Calculated properties

Ir1 Ni3 Si8 [Cmmm] by PBE → electronic density of states near the Fermi level (within about 0.4 eV) 0.260 states/eV per atom
Nb1 O8 Zr3 [Pmm2] by PBE (remark: doubtful) → electronic density of states near the Fermi level (within about 0.4 eV) 0.298 states/eV per atom
Y1 Zn2 [P6₃/mmc] by LAK → electronic density of states near the Fermi level (within about 0.4 eV) 0.593 states/eV per atom
HfTi2TaO8 [Imm2], on the lattice of HfTi2VO8 by r²SCAN → electronic density of states near the Fermi level (within about 0.4 eV) 0.295 states/eV per atom, spin polarisation near the Fermi level 74.08 %, highest spin magnetic moment among all atomic sites 0.453 μB
Ag2 Co7 Sn3 [P3m1] by PBE → electronic density of states near the Fermi level (within about 0.4 eV) 1.098 states/eV per atom, spin polarisation near the Fermi level -58.20 %, highest spin magnetic moment among all atomic sites 1.635 μB
ordered Ta₀.₅Nb₀.₅N [P6̄] by PW91 (remark: doubtful) → electronic density of states near the Fermi level (within about 0.4 eV) 0.139 states/eV per atom
Cd1 Pb3 S6 Sn2 [Cmmm] by WC → electronic density of states near the Fermi level (within about 0.4 eV) 0.048 states/eV per atom
NbW2MoSe8 [P3m1] by PBE → electronic density of states near the Fermi level (within about 0.4 eV) 0.218 states/eV per atom
HfTi3Si4 [Pmn21], -0.5% biaxial strain in the (001) plane by PW91 (remark: doubtful: the average over energy may be far from the value at the Fermi level itself, and can even change the other way) → electronic density of states near the Fermi level (within about 0.4 eV) 0.390 states/eV per atom
Ag1 Al10 Cu1 Nb2 Ta2 [I4/mmm], +2% (001) biaxial strain by PBE (remark: doubtful: the average over energy may be far from the value at the Fermi level itself, and can even change the other way) → electronic density of states near the Fermi level (within about 0.4 eV) 0.600 states/eV per atom
Mg1 Mn6 Sn6 [P6/mmm], magnetic ordering: ferromagnetic by LDA → electronic density of states near the Fermi level (within about 0.4 eV) 0.712 states/eV per atom, spin polarisation near the Fermi level -24.92 %, highest spin magnetic moment among all atomic sites 2.272 μB; vs expt.: Mg1 Mn6 Sn6 (P6/mmm): ordered moment = 2.29 μB (single crystal, for Mn, 5 K, single-crystal neutron diffraction)
Fe3 Ge5 Hf1 Mn3 Si1 [P2], ε_biax = +1.6% in the (100) plane, all other strains zero by PBEsol → electronic density of states near the Fermi level (within about 0.4 eV) 0.683 states/eV per atom, spin polarisation near the Fermi level -23.41 %, highest spin magnetic moment among all atomic sites 1.929 μB, elastic strain energy 8.644 meV per atom, average in-plane stress (tensile positive) 6.364 GPa
Au1 Ni1 Se2 [Amm2] by PBE (remark: doubtful: it relaxed to a cell whose proportions differ from the given one's by over 8%) → electronic density of states near the Fermi level (within about 0.4 eV) 0.825 states/eV per atom
Au3 Ba2 O8 Sb3 [R32], under 5 GPa by PBE → electronic density of states near the Fermi level (within about 0.4 eV) 0.362 states/eV per atom
Ru2Ni3Zn [P4/mmm] by PBEsol (remark: doubtful) → electronic density of states near the Fermi level (within about 0.4 eV) 1.109 states/eV per atom
Mo1 S2 Se2 Ta1 [P3m1], +1.5% (0001) biaxial strain by r²SCAN (remark: doubtful: the average over energy may be far from the value at the Fermi level itself, and can even change the other way) → electronic density of states near the Fermi level (within about 0.4 eV) 0.337 states/eV per atom
Sb1 Sn1 Sr1 [R3] by AM05 → electronic density of states near the Fermi level (within about 0.4 eV) 0.427 states/eV per atom
Ge6 Pb1 Si4 Sn1 [C222] by PBE → electronic density of states near the Fermi level (within about 0.4 eV) 0.078 states/eV per atom
ordered Ta₀.₅Nb₀.₅Al₅ [P312], +2.25% (0001) biaxial strain by rev-vdW-DF2 (remark: doubtful) → electronic density of states near the Fermi level (within about 0.4 eV) 0.450 states/eV per atom
Pt3 S6 Se2 Ta1 [P2/m], -2% (100) biaxial strain by GFN1-xTB (tight binding) (remark: doubtful: the average over energy may be far from the value at the Fermi level itself, and can even change the other way) → electronic density of states near the Fermi level (within about 0.4 eV) 0.349 states/eV per atom
Co2 Ni1 Ru1 Si8 [R3m], under 5 GPa by r²SCAN → electronic density of states near the Fermi level (within about 0.4 eV) 0.281 states/eV per atom
Se4 Ta1 W1 [P3̄m1], -0.5% (0001) biaxial strain by rev-vdW-DF2 → electronic density of states near the Fermi level (within about 0.4 eV) 0.370 states/eV per atom
Hf2 Mo1 Si8 W1 [C222], at the lattice parameters of Ti₂MoWSi₈ by WC → electronic density of states near the Fermi level (within about 0.4 eV) 0.299 states/eV per atom
Hf1 N6 Ta3 Ti2 [Pmm2] by r²SCAN → electronic density of states near the Fermi level (within about 0.4 eV) 0.402 states/eV per atom